cubic perovskite rubidium magnesium fluoride in Pm$\bar{3}$m, cubic / HSE06@PBE / calculated lowest direct band-gap energy E$_{dir}$: 9.633 eV
CdZn$_{2}$S$_{3}$ in P3m1, trigonal / GW (G0W0@PBE) / calculated lowest direct band-gap energy E$_{dir}$: 2.510 eV
rock-salt lead(II) telluride / HSE06 / calculated lowest direct band-gap energy E$_{dir}$: 1.101 eV; vs experimental value: smallest direct gap 0.32 eV (rocksalt, 300 K, direct)
stannic oxide in I$\bar{4}$2d, tetragonal / PBEsol / calculated lowest direct band-gap energy E$_{dir}$: 2.315 eV; vs experimental value: SnO2 (P42/mnm): band gap 3.5 eV (approximate)
2H-zinc sulphide, at 16 GPa / PBE+rVV10L+U / calculated lowest direct band-gap energy E$_{dir}$: 3.621 eV; vs experimental value: ZnS (2H, P63mc) at ambient pressure: band gap 3.91 eV (2 K, gap at Gamma)
calcite-type scandium borate, at 4.5 GPa / PBEsol / calculated lowest direct band-gap energy E$_{dir}$: 4.327 eV
zinc-blende gallium(III) phosphide in F$\bar{4}$3m, cubic, at 8 GPa / B3LYP / calculated lowest direct band-gap energy E$_{dir}$: 3.803 eV; vs experimental value: GaP (F-43m) at ambient pressure: smallest direct gap 2.88 eV
rock-salt magnesium sulphide in Fm$\bar{3}$m, cubic / PBEsol / calculated lowest direct band-gap energy E$_{dir}$: 3.698 eV
calcium acetylide in I4/mmm, tetragonal, at 10 GPa / HSE06@PBE / calculated lowest direct band-gap energy E$_{dir}$: 3.254 eV
rock-salt PbSe in Fm-3m, at 2 GPa / GW (G0W0@PBE) / calculated lowest direct band-gap energy E$_{dir}$: 0.213 eV; vs experimental value: PbSe (rocksalt, Fm-3m) at ambient pressure: smallest direct gap 0.29 eV (300 K)
alpha-quartz silicon dioxide in P3$_{1}$21, trigonal, ε$_{biax}$ = +0.5% in the (0001) plane / HSE06@PBE / calculated lowest direct band-gap energy E$_{dir}$: 7.949 eV; vs experimental value: unstrained SiO2 (P42/mnm): optical gap 8.75 eV (single crystal, 290 K, optical absorption threshold)
half-Heusler LiZnAs in F-43m, at 8 GPa / GW (G0W0@PBE) / calculated lowest direct band-gap energy E$_{dir}$: 2.072 eV; vs experimental value: LiZnAs (F-43m) at ambient pressure: band gap 1.5 eV (direct)
α-lithium aluminum oxide, at 3 GPa / HSE06@PBE / calculated lowest direct band-gap energy E$_{dir}$: 8.613 eV
LiBGeO$_{4}$ in I$\bar{4}$, tetragonal, at 3 GPa / PBEsol / calculated lowest direct band-gap energy E$_{dir}$: 5.059 eV
rhombohedral KNbO3 in R3m, at 6 GPa / GW (G0W0@PBE) / calculated lowest direct band-gap energy E$_{dir}$: 3.952 eV
SiGe in P$\bar{6}$m2, hexagonal, under biaxial strain of +3.6% in the (0001) plane, other dimensions fixed / r2SCAN / calculated lowest direct band-gap energy E$_{dir}$: 0.300 eV
wurtzite cadmium selenide / r2SCAN / calculated lowest direct band-gap energy E$_{dir}$: 1.088 eV; vs experimental value: band gap 1.74 eV (α, 298 K)
rock-salt sodium hydride, at 3 GPa / PBE0@PBE / calculated lowest direct band-gap energy E$_{dir}$: 6.785 eV
SnSi$_{3}$ in Fmm2, orthorhombic, constrained to the GeSi$_{3}$ lattice / PBE (remark: doubtful: the gap is so narrow that the bands may be crossed or inverted) / calculated lowest direct band-gap energy E$_{dir}$: 0.338 eV
B$_{2}$NAs in P$\bar{4}$m2, tetragonal, ε$_{biax}$ = -1% in the (100) plane / GFN1-xTB (tight binding) / calculated lowest direct band-gap energy E$_{dir}$: 2.141 eV
cubic diamond (carbon) / GW (G0W0@PBE) / calculated lowest direct band-gap energy E$_{dir}$: 7.379 eV; vs experimental value: smallest direct gap 7.3 eV (ultraviolet reflectance with Kramers-Kronig analysis)
antifluorite potassium selenide in Fm$\bar{3}$m, cubic / PW91 / calculated lowest direct band-gap energy E$_{dir}$: 2.387 eV
rock-salt BaS in Fm-3m, at 6 GPa / GW (G0W0@PBEsol) / calculated lowest direct band-gap energy E$_{dir}$: 3.133 eV; vs experimental value: BaS (NaCl structure, Fm-3m) at ambient pressure: smallest direct gap 3.94 eV (2 K, at X)
AlBN$_{2}$ in P3m1, trigonal, ε$_{biax}$ = -2.4% in the (10$\bar{1}$0) plane / PBEsol / calculated lowest direct band-gap energy E$_{dir}$: 5.071 eV